Simulation summary

orthorhombic AlBNAs [Pmm2, orthorhombic], under 12 GPa / PBEsol / volume per atom: 11.3 Å³ per atom
tetragonal ordered In₀.₅Al₀.₅Sb [P-4m2, tetragonal] / CHGNet 0.3.0 (machine-learned potential) / volume per atom: 33.3 Å³ per atom
trigonal ScYN₂ [P3m1, trigonal], under 3 GPa / PBE / volume per atom: 15.3 Å³ per atom
orthorhombic ordered Hf₀.₄Ti₀.₆N [Immm, orthorhombic], (001) in-plane biaxial strain of +0.8% / CHGNet 0.3.0 (machine-learned potential) / volume per atom: 10.6 Å³ per atom
trigonal MnFe₂Ni₉ [P-3m1, trigonal], (0001) in-plane biaxial strain of -1.5% / MEAM (force field) / volume per atom: 11.0 Å³ per atom
orthorhombic SnO [Cmc2₁, orthorhombic], under 3 GPa / MACE-MPA-0+D3(BJ) (machine-learned potential) (remark: doubtful: it relaxed to a cell whose proportions differ from the given one's by over 8%) / volume per atom: 16.6 Å³ per atom; vs measured: SnO (Cmc21) at ambient pressure: volume 19.88 Å³/atom (diffraction)
rhombohedral ordered Ge₀.₂Si₀.₈ [R3m, rhombohedral] / GFN1-xTB (tight binding) / volume per atom: 22.4 Å³ per atom
cubic MnCo₃ [Pm-3m, cubic] / PET-OMat-S (machine-learned potential) / volume per atom: 10.3 Å³ per atom
trigonal Sc₃InGa₂N₆ [P3m1, trigonal], (0001) in-plane biaxial strain of -1.2% / r²SCAN+rVV10+SOC / volume per atom: 10.6 Å³ per atom
Zn2SeTe [P3m1], +3% biaxial strain in the (0001) plane / PET-OMat-S+D3(BJ) (machine-learned potential) / volume per atom: 26.6 Å³ per atom
orthorhombic HfNbTi₂O₈ [Pmmm, orthorhombic] / r2SCAN / volume per atom: 11.3 Å³ per atom
tetragonal Fe₅Co₂PtNi₂ [P4mm, tetragonal] / r2SCAN / volume per atom: 12.0 Å³ per atom
tetragonal ordered Si₀.₅Ge₀.₂₅Sn₀.₂₅ [P-4m2, tetragonal], (001) in-plane biaxial strain of +2% / LDA / volume per atom: 24.0 Å³ per atom
MoSeTe [P63mc], +1.6% biaxial strain in the (0001) plane / PBE+D3(BJ) / volume per atom: 22.2 Å³ per atom
trigonal NaTi₂O₃ [P-3m1, trigonal], under uniaxial strain of -1.2% in the [11-20] direction / PBE / volume per atom: 10.5 Å³ per atom
hexagonal NbV₄C₃ [P6₃/mmc, hexagonal], under 5 GPa / r2SCAN / volume per atom: 10.7 Å³ per atom
cubic Ho₃Fe₆Al₂ [Im-3m, cubic] / PBE / volume per atom: 16.4 Å³ per atom
HfTaN2 [P-6m2] / PBE / volume per atom: 11.4 Å³ per atom
Ag2LiCl2Br [P3m1] / PET-MAD-S 1.6+D3(BJ) (machine-learned potential) / volume per atom: 20.5 Å³ per atom
cubic PdFe [Pm-3m, cubic] / LDA (remark: not the ground state) / volume per atom: 13.0 Å³ per atom
tetragonal Sr₂LaCr₂O₇ [I4mm, tetragonal] / PBE+U / volume per atom: 12.9 Å³ per atom
orthorhombic VNbSe₄ [Cmmm, orthorhombic], (001) in-plane biaxial strain of +1% / CHGNet 0.3.0 (machine-learned potential) / volume per atom: 22.7 Å³ per atom
K3NbO8 [I-42m], +2.4% biaxial strain in the (100) plane / r2SCAN / volume per atom: 15.5 Å³ per atom
CdZnO2 [P3m1] / PBEsol / volume per atom: 13.9 Å³ per atom